First-principles data

HSE06@PBE gives KAgF2 in P-3m1 a theoretical lowest direct band-gap energy E_dir of 3.865 eV.
HSE06@PBE predicts that GeN4SnZn2 in Pc (at p = 5 GPa) has a theoretical lowest direct band-gap energy E_dir of 2.142 eV.
LDA predicts that Ga5InN6 in Cm (biaxially strained by -1.5% in the (001) plane) has a theoretical lowest direct band-gap energy E_dir of 1.368 eV.
r2SCAN0 predicts that SrPbO2 in P4/mmm has a theoretical lowest direct band-gap energy E_dir of 1.610 eV.
HSE06@PBE gives Mo3S8W in Pmm2 (biaxially strained by -0.8% in the (010) plane) a theoretical lowest direct band-gap energy E_dir of 1.854 eV.
PBEsol gives MgO2Zn in P3m1 (biaxially strained by +1.6% in the (0001) plane, cell otherwise fixed) a theoretical lowest direct band-gap energy E_dir of 1.452 eV. Measurements on MgO2Zn (alloy, P63mc) find a band gap of 4.5 eV (film).
r2SCAN+rVV10 gives GaIn3SSe3 in P3m1 (at p = 8 GPa) a theoretical lowest direct band-gap energy E_dir of 1.246 eV.
GW (G0W0 from PBE) predicts that Al3As2P in P3m1 (biaxially strained by +2.4% in the (0001) plane, cell otherwise fixed) has a theoretical lowest direct band-gap energy E_dir of 2.402 eV.
HSE06@PBE gives C2HfSi in R3m (biaxially strained by +2% in the (0001) plane, cell otherwise fixed) a theoretical lowest direct band-gap energy E_dir of 2.200 eV.
PBEsol predicts that AsMg6Sb3 in R-3m has a theoretical lowest direct band-gap energy E_dir of 0.207 eV.
AM05 predicts that KYSn2O6 in Amm2 (started as Cm) has a theoretical lowest direct band-gap energy E_dir of 2.202 eV.
HSE06 predicts that SiGe in P3m1 has a theoretical lowest direct band-gap energy E_dir of 1.527 eV.
PBEsol+U predicts that HfO6Pb2Sn in I4mm (in the unit cell of Pb2HfTiO6) has a theoretical lowest direct band-gap energy E_dir of 2.712 eV.
rev-vdW-DF2 gives BN in P-6m2 (biaxially strained by -1.6% in the (0001) plane) a theoretical lowest direct band-gap energy E_dir of 4.539 eV. As measured, BN (hexagonal (h-BN), P63/mmc) has a smallest direct gap of 6.4 eV (film, 300 K, photocurrent spectroscopy).
PBE0 gives GeHfO3 in Amm2 (at 9 GPa) a theoretical lowest direct band-gap energy E_dir of 4.813 eV.
LDA predicts that BAl3As4 in Amm2 has a theoretical lowest direct band-gap energy E_dir of 0.408 eV.
PBEsol gives C6HfSi5 in P3m1 a theoretical lowest direct band-gap energy E_dir of 1.160 eV.
r2SCAN+D3(BJ) predicts that GeN4SiZn2 in Pc (biaxially strained by +2.25% in the (001) plane) has a theoretical lowest direct band-gap energy E_dir of 2.966 eV.
LDA gives GeSi7 in P-43m (+1% [111] uniaxial strain) a theoretical lowest direct band-gap energy E_dir of 0.284 eV.
optB88-vdW gives B4N3P in Cm (+0.75% biaxial strain in the (001) plane) a theoretical lowest direct band-gap energy E_dir of 2.235 eV.
HSE06@PBE gives Bi2GeSb2Te7 in P-3m1 (biaxially strained by +1.5% in the (0001) plane) (remark: doubtful: the step to a band edge, which was taken from another method's bands, may not hold here) a theoretical lowest direct band-gap energy E_dir of 0.340 eV.
HSE06 predicts that GeO6PbZn2 in R3 (in the unit cell of Zn2SnGeO6) has a theoretical lowest direct band-gap energy E_dir of 2.177 eV.
PBE predicts that GeN8PbSi3Sn in Pm (biaxially strained by +2% in the (001) plane) has a theoretical lowest direct band-gap energy E_dir of 1.156 eV.
GW (G0W0 from LDA) gives Al2AsP in P3m1 (biaxially strained by +3.6% in the (0001) plane) a theoretical lowest direct band-gap energy E_dir of 1.740 eV.
GW (G0W0 from PBE) predicts that double perovskite Ba2O6TaY in Fm-3m has a theoretical lowest direct band-gap energy E_dir of 4.803 eV. Experimentally, Ba2O6TaY (Fm-3m) has a band gap of 4.6 eV (powder, diffuse reflectance).
GLLB-SC predicts that In3Ru in P4_2/mnm (-3% [001] uniaxial strain) has a theoretical lowest direct band-gap energy E_dir of 0.829 eV.
HSE06@PBE gives F2LaN2Ta in Cmc2_1 (under +3.38% shear between [001] and [010]) a theoretical lowest direct band-gap energy E_dir of 4.273 eV.
HSE06@PBE gives alpha-quartz O2Si in P3_221 (biaxially strained by +2% in the (0001) plane) a theoretical lowest direct band-gap energy E_dir of 7.878 eV. As measured, unstrained O2Si (P42/mnm) has an optical gap of 8.75 eV (single crystal, 290 K, optical absorption threshold).
HSE06@PBE gives MoSTe3W in P3m1 (+1% [1-100] uniaxial strain) a theoretical lowest direct band-gap energy E_dir of 1.088 eV.
PBE gives Ba2ZrTiO6 in P4/mmm (-1% uniaxial strain along [001]) a theoretical lowest direct band-gap energy E_dir of 2.350 eV.
PBE predicts that BiKO2 in C2/c has a theoretical lowest direct band-gap energy E_dir of 1.898 eV.
HSE06@PBE gives Ca2ClN in P-3m1 a theoretical lowest direct band-gap energy E_dir of 3.556 eV.